Simulation summary

[r²SCAN] La5PbSi2O [I4/mcm]: magnetization M = 0.00 μB per atom
[r²SCAN+U] rhombohedral Ni2O6SiTi [#146]: calculated density = 5.11 g cm⁻³, decomposition energy ΔEd (compound minus competing phases) = 75 meV/atom
[GGA-PBEsol] tetragonal CoLuMnSi2 [#129]: calculated density = 8.08 g cm⁻³, decomposition energy ΔEd (compound minus competing phases) = -1 meV/atom, D(EF) = 0.45 per eV per atom
[r²SCAN+rVV10] orthorhombic Na2SSnTe2 [#36], (100) surface: surface energy γ = 0.17 J/m2
[r²SCAN] rhombohedral N6TaTi2V [#146]: calculated Eg (direct) = 1.29 eV
[r²SCAN] orthorhombic IrMn2Rh [#65], (201) surface: work function = 4.66 eV
[r²SCAN] orthorhombic CoMoPt2 [#63]: E_form = -0.19 eV atom⁻¹
[r²SCAN] CrRu2Ir [Cmcm]: shear modulus μ = 161 GPa, Young's modulus E = 402 GPa
[r²SCAN] tetragonal holmium orthovanadate [#125]: bulk modulus B0 = 161 GPa; vs measured: HoVO4 (I41/amd): bulk modulus = 143 GPa (powder, high-pressure X-ray diffraction in argon)
[r²SCAN] tetragonal Ba2Fe2Mn2O11Sm2 [#111] (remark: 4f moments left out): highest magnetic moment on any atom = 3.55 Bohr magnetons, saturation magnetization = 0.00 T, min(E_non-FM) − EFM = -165.9 meV per magnetic atom
[r²SCAN] GeMo2N4 [Cm]: calculated density = 7.04 g cm⁻³, decomposition energy ΔEd (compound minus competing phases) = 37 meV/atom, cohesive energy per atom = 5.29 eV atom⁻¹
[r²SCAN] monoclinic magnesium orthotitanate [#8]: calculated density = 3.61 g cm⁻³, decomposition energy ΔEd (compound minus competing phases) = 152 meV/atom, cohesive energy per atom = 5.79 eV atom⁻¹; vs measured: Mg2TiO4 (Fd-3m): density = 3.52 g/cm³ (single crystal, synthetic octahedral crystals, specific gravity)
[r²SCAN+rVV10] chalcopyrite zinc tin nitride: calculated density = 6.59 g cm⁻³, decomposition energy ΔEd (compound minus competing phases) = 7 meV/atom, cohesive energy per atom = 3.83 eV atom⁻¹
[r²SCAN] MgPdCu [Imma]: atomic volume = 15.4 Å³/atom
[r²SCAN+rVV10] ErZrSbO5 [C2/m]: calculated density = 7.18 g cm⁻³, decomposition energy ΔEd (compound minus competing phases) = 55 meV/atom
[HSE06 fit to orders, Monte Carlo] brownmillerite-type Fe2O5Sr2 [#46] (remark: classical, and 766 K with the quantum factor): Néel temperature from HSE06 energy mapping = 547 K; vs measured: Néel temperature = 700 K (brownmillerite, approximate)
[r²SCAN+rVV10] monoclinic Bi2CrS6Sb [#14]: atomic volume = 23.4 Å³/atom
[r²SCAN] rhombohedral germanium nitride [#166]: atomic volume = 11.2 Å³/atom
[r²SCAN+rVV10] monoclinic PtTe4Ti2 [#8] (remark: the magnetic order is undecided): highest magnetic moment on any atom = 0.50 Bohr magnetons, saturation magnetization = 0.01 T, absolute spin polarisation at the Fermi level = 6 %, min(E_non-FM) − EFM = 3 meV per magnetic atom
[PBEsol+DMFT at 600 K with a fixed double counting, paramagnetic] rhombohedral Co2Te3 [#148], double counting: fixed, bands: pbesol, kelvin: 600: DMFT bandgap Eg in the PM phase = 0.0 eV, effective mass enhancement from dynamical mean-field theory = 1.51, linear specific-heat coefficient γ (DMFT, per f.u.) = 15.4 mJ/(mol K²), maximum persistent local magnetic moment along one axis in the paramagnetic state (DMFT) = 0.62 Bohr magnetons, largest single-axis instantaneous local moment from dynamical mean-field theory = 1.48 Bohr magnetons
[r²SCAN] Fe5N [P-6m2]: atomic volume = 11.1 Å³/atom
[r²SCAN] Ba2GaO3 [P21]: E_form = -2.50 eV atom⁻¹
[r²SCAN] TiNi5Ge [P-1]: calculated density = 8.62 g cm⁻³, decomposition energy ΔEd (compound minus competing phases) = 57 meV/atom, cohesive energy per atom = 4.88 eV atom⁻¹, D(EF) = 0.61 per eV per atom
[r²SCAN+U+rVV10] monoclinic CoO6SnY2 [#14]: calculated density = 6.28 g cm⁻³, decomposition energy ΔEd (compound minus competing phases) = 26 meV/atom
[r²SCAN] tetragonal beryllium molybdate [#82], (100) surface: surface energy γ = 0.34 J/m2
[r²SCAN] rhombohedral CuIr7Th4 [#166], (10-17) surface: work function = 3.42 eV
[r²SCAN] orthorhombic iron dioxide [#60]: E_form = -1.38 eV atom⁻¹
[r²SCAN] tetragonal ScTa3 [#123] (remark: the magnetic order is undecided): highest magnetic moment on any atom = 0.63 Bohr magnetons, saturation magnetization = 0.02 T, absolute spin polarisation at the Fermi level = 1 %, min(E_non-FM) − EFM = -4 meV per magnetic atom
[r²SCAN+D4] orthorhombic antimony [#74], (011) surface: work function = 4.37 eV; vs measured: Sb (R-3m): work function = 4.56 eV (mean of literature values, surface cleanliness less certain)
[r²SCAN+rVV10] orthorhombic Mg3NTe2 [#25]: E_form = -0.88 eV atom⁻¹
[r²SCAN+rVV10] In3NbS6 [C2/m]: calculated density = 4.65 g cm⁻³, decomposition energy ΔEd (compound minus competing phases) = 133 meV/atom, cohesive energy per atom = 4.10 eV atom⁻¹, D(EF) = 0.19 per eV per atom
[r²SCAN+rVV10] NbCuSiSb [Cmcm]: E_form = -0.21 eV atom⁻¹